Calculated properties

[PBEsol] ordered Mg₀.₄Cd₀.₄Zn₀.₂S (P1), P1-ordered, unlike-pair fraction 50%: volume = 22.7 Å³/atom
[r²SCAN] LaYO₃ (Imma), (100)-plane biaxial strain: -2%: volume = 15.1 Å³/atom
[HSE06+D3] C₂₆H₁₂F₂N₂O₄ (P2₁/c), external pressure of 1 GPa: volume = 9.6 Å³/atom [experiment: C26H12F2N2O4 (P21/c) at ambient pressure: volume = 10.64 Å³/atom (295 K, diffraction)]
[r²SCAN] B₅Al₃PSb₇ (Pmm2), -0.8% [100] uniaxial strain: volume = 21.1 Å³/atom
[r²SCAN] SrPb4Te2Se3 (Cm): volume = 32.2 Å³/atom
[PBEsol] USn (R-3m), +2.4% [0001] uniaxial strain: volume = 23.0 Å³/atom
[PBEsol] IrAlO4 (I41md), at 10 GPa: volume = 9.4 Å³/atom
[PET-OMat-S+D3(BJ) (machine-learned potential)] Hf₂SnS₂Se₄ (P3m1), external pressure of 1 GPa: volume = 23.2 Å³/atom